DFT results

TM gives In2GaAlAs4 (space group #121) (remark: doubtful: it includes the strain energy of another functional's geometry) a formation energy of -0.25 eV per atom.
r²SCAN predicts that La2Rh3Cd (space group #166) has a formation energy of -0.61 eV per atom.
r²SCAN predicts that BaHgZn2 (space group #160) has a formation energy of -0.27 eV per atom.
PET-OMAD-S (machine-learned potential) predicts that Rh2Al3 (space group #164) has a formation energy of -0.84 eV per atom.
PBEsol predicts that RuPtAl2 (space group #42) has a formation energy of -0.90 eV per atom.
HSE06 gives Sc2S2Te (space group Immm) a formation energy of -1.89 eV per atom.
PET-MAD-S 1.6 (machine-learned potential) gives HgPb4SSe4 (space group #87) a formation energy of -0.56 eV per atom.
AM05 gives Au3Ge (space group #194) (remark: doubtful: it includes the strain energy of another functional's geometry) a formation energy of 0.08 eV per atom.
OFR2 gives Al8N4AsP3 (space group #8) a formation energy of -0.81 eV per atom.
LDA gives HfTiNb2Si8 (space group #3) (remark: doubtful: it includes the strain energy of another functional's geometry) a formation energy of -0.62 eV per atom.
Experimentally, IrGe (Pnma) has a formation enthalpy of -66.21 kJ/mol (direct synthesis calorimetry). PBEsol predicts that IrGe (space group #62) has a formation energy of -0.34 eV per atom.
r²SCAN predicts that ScNi5 (space group #191) (remark: doubtful: it includes the strain energy of another functional's geometry) has a formation energy of -0.27 eV per atom.